Simulation summary

We ran PET-OMat-S (machine-learned potential) on PtPd₂NiSi₄ (platinum palladium nickel silicide) (Pm) and found that its bulk modulus is 153 GPa.

We ran PBE on Li₈HfO₆ (lithium hafnium oxide) (R-3) and found that its hole mass (harmonic mean over directions) is 1.255 m_e.

We ran PET-MAD-S 1.6 (machine-learned potential) on Hf₃ZrC₄ (hafnium zirconium carbide) (P4/mmm) and found that its energy of formation is -1.1 eV per atom.

We ran r²SCAN on Fe₂NiB₃ (iron nickel boride) (Cmcm) and found that its net moment is 0.4 μB per atom.

When NaPO3 (rhomb) is measured, the formation enthalpy is -1220.1 kJ/mol, or -2.5291 eV/atom (298 K). When sodium metaphosphate (NaPO₃) (R3m) is calculated with MACE-MPA-0 (machine-learned potential) (remark: doubtful: it includes the strain energy of another functional's geometry), the energy of formation is -2.1 eV per atom.

We ran PBE on tin monophosphide (SnP) (I4mm) (-2% biaxial strain in the (001) plane) and found that its volume is 22 Å³ per atom.

We ran PET-OMat-S (machine-learned potential) on PtCuAl₂ intermetallic (P4mm) and found that its volume is 15 Å³ per atom.

When Ag₂Pb₂Fe₃O₆ (silver lead iron oxide) (C2/m) is calculated with PBE+U, the volume is 17 Å³ per atom.

When Sc₂InGaO₆ (scandium indium gallium oxide) (R3) (+1.5% biaxial strain in the (0001) plane, other dimensions held) is calculated with r2SCAN+rVV10 (remark: doubtful), the hole mass (harmonic mean over directions) is 2.413 m_e.

When Ni₄AuCuSn₂ intermetallic (R-3m) is calculated with BLYP, the volume is 15 Å³ per atom.

When Al2AsSb (P3m1) (-1% biaxial strain in the (0001) plane) is calculated with PBEsol (remark: without LO-TO splitting), the top optical phonon is 372 cm⁻¹.

Measurements on BaMnSb2 (I4/mmm) find an ordered moment of 3.95 μB (for Mn, at 4 K, by neutron diffraction, on a single crystal). We ran r2SCAN+rVV10 on BaMnSb₂ (barium manganese antimonide) (I4/mmm) and found that its largest spin moment on one atom is 4.105 μB.

We ran PBE+D3(BJ) on PbSiAs₂ (R3m) (+0.75% biaxial strain in the (0001) plane) and found that its energy relative to the unstrained cell is 0.690 meV/atom and its mean in-plane stress, positive in tension is 0.519 GPa.

We ran PBE+D4 on NaLiC₂ (sodium lithium carbide) (Imm2) (remark: without LO-TO splitting) and found that its top optical phonon is 1865 cm⁻¹.

We ran PBE on K4CoSb2 (C2221) and found that its lattice constant a is 5.927 Å, its lattice constant b is 10.79 Å and its lattice constant c is 17.18 Å.

We ran r2SCAN+rVV10 on In₂TeSe (R3m) and found that its hole mass (harmonic mean over directions) is 0.102 m_e.

We ran PBEsol on Zr2Ti2CN3 (R-3m) and found that its energy of formation is -1.7 eV per atom.

In the lab, unstrained WO3 (P21/c) shows an electron mass of 0.9 m_e (298 K, approximate value). When hexagonal WO3 (P6/mmm) (+1% uniaxial strain along [1-100]) is calculated with RPBE, the mean electron mass is 0.25 electron masses.

We ran LDA on Pb₂TiSnO₆ (lead titanium tin oxide) (I4/m) (+1% biaxial strain in the (110) plane) and found that its lattice constant c is 8.093 Å, its density is 8.940 g/cm³, its mean distance to the nearest neighbour is 2.088 Å, its shortest distance from O to its first shell of neighbours is 1.929 Å, its longest distance from O to its first shell of neighbours is 2.073 Å and its strain normal to the (110) plane is -0.781 %.

We ran LAK on TaVSe5 (I4mm) (at 4 GPa) and found that its density of states within about 0.2 eV of the Fermi level is 0.578 states/eV per atom.

We ran PET-MAD-S 1.6 (machine-learned potential) on YHfRu2 (P4/mmm) and found that its energy of formation is -0.6 eV per atom.

We ran PBEsol on RbFePBr (Cc) (remark: doubtful) and found that its energy of formation is -0.5 eV per atom.

When YScAuGa intermetallic (F-43m) is calculated with WC, the density of states within about 0.4 eV of the Fermi level is 0.780 states/eV per atom.

When B2 TiPd is calculated with PW91, the density of states within about 0.2 eV of the Fermi level is 1.569 states/eV per atom and the mean Fermi velocity is 3.527 10⁵ m/s.

When TaNb₂N₃ (tantalum niobium nitride) (C2/m) is calculated with LAK, the density of states within about 0.4 eV of the Fermi level is 0.355 states/eV per atom.

When In₂Ga₂AlAs₅ (indium gallium aluminum arsenide) (R3m) (+2% uniaxial strain along [1-100]) is calculated with PET-MAD-S 1.6 (machine-learned potential), the volume is 25 Å³ per atom.

We ran PBE0@PBE on GaAlSb₂ (gallium aluminum antimonide) (P3m1) and found that its computed smallest direct gap is 1.700 eV.

When phosphorus triiodide (PI₃) (R-3) (-1% uniaxial strain along [1-100]) is calculated with r2SCAN+D3(BJ), the volume is 39 Å³ per atom.

We ran PBE on B2 BeCo and found that its longitudinal speed of sound in a polycrystal is 7.424 km/s, its transverse speed of sound in a polycrystal is 4.293 km/s and its elastic Debye temperature is 689.8 K.

We ran PBE on GeSi₂N₄ (P2₁/m) and found that its volume is 11 Å³ per atom.

We ran PET-OMat-S (machine-learned potential) on WMo₂N₃ (tungsten molybdenum nitride) (P-6m2) (-1% biaxial strain in the (11-20) plane) and found that its energy relative to the unstrained cell is 4.068 meV/atom and its mean in-plane stress, positive in tension is -6.666 GPa.

When In₃GaN₃As (P3m1) (+1.5% shear strain between [0001] and [11-20]) is calculated with PBEsol, the mean distance to the nearest neighbour is 2.186 Å, the shortest distance from In to its first shell of neighbours is 2.134 Å and the longest distance from In to its first shell of neighbours is 2.204 Å.